DFT results

In3PAsSb (space group No. 8) was studied in PBE+D3(BJ), where its mean atomic volume equals 29 Å3/atom.

Within PBEsol, Cu4BN2Cl (space group No. 123) (remark: without LO-TO splitting) is found to have a highest phonon wavenumber at q = 0 (without LO–TO splitting) of 1337 cm^-1.

Within PET-OMAD-S+D3(BJ) (machine-learned potential), lithium thiogallate (space group No. 164) is found to have a mean atomic volume of 16 Å3/atom. In the lab, LiGaS2 (Pna21) shows a volume of 19.90 Å³/atom (diffraction).

cubic perovskite potassium manganese fluoride (space group No. 221) (in the unit cell of RbMnF3) was studied in PBEsol, where its net spin moment equals 0.0 μB per atom.

Within LDA, Ge2InGaS5 (space group No. 156) is found to have a mean atomic volume of 19 Å3/atom.

beta-Si3N4 (space group P63/m) (-1% biaxial strain in the (10-10) plane) was studied in PBE, where its m_h* (harmonic average over directions) equals 1.060 mₑ, its energy relative to the unstrained structure equals 3.223 meV per atom and its mean biaxial stress (tension positive) equals -4.795 GPa.

ScLaMgO4 (space group No. 107) was studied in PBE, where its conduction-band effective mass equals 0.61 mₑ.

A free-standing 2D crystal of boron nitride was studied in HSEsol, where its computed minimum direct band gap equals 6.055 eV.

Hf2SnSrO6 (space group No. 25) was studied in PBEsol (remark: doubtful), where its conduction-band effective mass equals 0.64 mₑ.

dhcp Al (space group P63/mmc) was studied in EAM (force field), where its wavenumber of the lowest-lying optical phonon at the Brillouin zone centre (negative if imaginary) equals 75.61 cm^-1.

Within LDA, ScCd3 (space group Fm-3m) (at 3 GPa) is found to have an electronic DOS in a window of about ±0.2 eV centered on the Fermi energy of 0.387 states/eV per atom and a mean Fermi speed of 6.688 10⁵ m/s.

Within r2SCAN, Ba2ZrTiO6 (space group P4/mmm) (-1% uniaxial strain along [001]) is found to have an energy relative to the unstrained structure of 1.290 meV per atom and a uniaxial stress σ (positive in tension) of -2.809 GPa.

Within PBE0@PBE, Bi2SnSb2Te7 (space group No. 156) ((0001) plane strained biaxially by +2.4%) (remark: doubtful: the step to a band edge, which was taken from another method's bands, may not hold here) is found to have a computed band gap of 0.6 eV.

SnCSi6 (space group R3m) was studied in MACE-MPA-0 (machine-learned potential), where its ΔH_f equals 0.2 eV/atom.

rutile MoO2 (space group P42/mnm) (started as P21/c) was studied in PBE, where its ρ equals 6.087 g cm⁻³, its avg. NN distance r_NN equals 2.013 Å, its unit cell dimension a equals 4.671 Å, its c-axis length equals 3.200 Å and its shortest interatomic distance involving Mo equals 2.013 Å. In the lab, it shows a = 4.847, c = 2.814 Å (diffraction). In the lab, MoO2 (monoclinic, P21/c) shows a density of 6.34 g/cm³.

Within r2SCAN, ScInO3 (space group No. 156) ((11-20) plane strained biaxially by -1.2%) is found to have a unit cell dimension a of 3.363 Å, a c-axis length of 5.892 Å, a ρ of 5.908 g cm⁻³, an avg. NN distance r_NN of 2.112 Å, a shortest O–neighbor distance in the first coordination shell of 2.001 Å and a longest O bond length in the first coordination shell of 2.900 Å.

ScYN2 (space group No. 123) was studied in MACE-MPA-0 (machine-learned potential), where its B_0 equals 184 GPa.

AgPO2 (space group No. 99) (under 1.5 GPa pressure) was studied in PBEsol, where its wavenumber of the lowest-lying optical phonon at the Brillouin zone centre (negative if imaginary) equals 50.94 cm^-1.

Within PBEsol, ordered Sn0.5GeSi1.5N4 (space group No. 5) is found to have a B_0 of 211 GPa.

Na3PS2Se2 (space group No. 4) was studied in RPBE (remark: doubtful: it includes the strain energy of another functional's geometry), where its energy relative to the Fmm2 ordering equals 5.846 meV per atom.

CdMn3O6 (space group No. 65) was studied in r2SCAN, where its maximum spin magnetic moment on a single atom equals 3.390 μB.

WTiCAl (space group No. 160) was studied in PET-MAD-S 1.6 (machine-learned potential), where its ΔH_f equals -0.5 eV/atom.

ordered ReS1.5Se0.5 (space group No. 156) was studied in LDA, where its elastic stiffness c33 equals 78.37 GPa, its elastic stiffness c44 equals 29.13 GPa and its Poisson's ratio (Hill) equals 0.229.

mercurous bromide (space group No. 139) (shear strain of +1.12% between the [110] and [001] directions) was studied in r2SCAN+D3(BJ), where its m_h* (harmonic average over directions) equals 0.787 mₑ, its energy relative to the unstrained structure equals 0.097 meV per atom and its shear stress equals 0.092 GPa.

PbCdS2 (space group No. 59) was studied in HSE06@PBE, where its computed minimum direct band gap equals 2.075 eV.

Within PBE, ilmenite (FeTiO3) ((0001) plane strained biaxially by -2.4%) is found to have an electronic DOS in a window of about ±0.2 eV centered on the Fermi energy of 0.450 states/eV per atom, a spin polarisation in the vicinity of the Fermi level of -100 %, a maximum spin magnetic moment on a single atom of 3.549 μB, an energy relative to the unstrained structure of 13.82 meV per atom and a mean biaxial stress (tension positive) of -8.643 GPa. Measurements on unstrained FeTiO3 (R-3) find an ordered moment of 4 μB (for Fe, approximate, neutron diffraction).

LiAsCr4O8 (space group No. 119) was studied in revPBE, where its net spin moment equals 0.0 μB per atom.

CdCsClI2 (space group No. 47) was studied in PBE, where its ρ equals 4.520 g cm⁻³, its avg. NN distance r_NN equals 3.090 Å, its unit cell dimension a equals 4.493 Å, its lattice parameter b equals 5.292 Å, its c-axis length equals 8.259 Å and its average Cd-site bond length (2 nearest neighbors) equals 2.646 Å.

Within LDA, ordered Sn0.25Si0.5Ge0.25O2 (space group No. 5) (+1.2% strain applied along the [010] axis) is found to have a computed minimum direct band gap of 3.305 eV.

zinc telluride (space group No. 216) was studied in PBEsol, where its computed band gap equals 1.0 eV. As measured, ZnTe (F-43m) has a band gap of 2.28 eV (cubic, 300 K, direct).

Within PET-OMat-S (machine-learned potential), hcp germanium is found to have a wavenumber of the lowest-lying optical phonon at the Brillouin zone centre (negative if imaginary) of 95.26 cm^-1.

Within PBEsol, Ca4GeN4 (space group No. 14) ((010) plane strained biaxially by +1.5%) (remark: doubtful) is found to have a m_h* (harmonic average over directions) of 1.090 mₑ.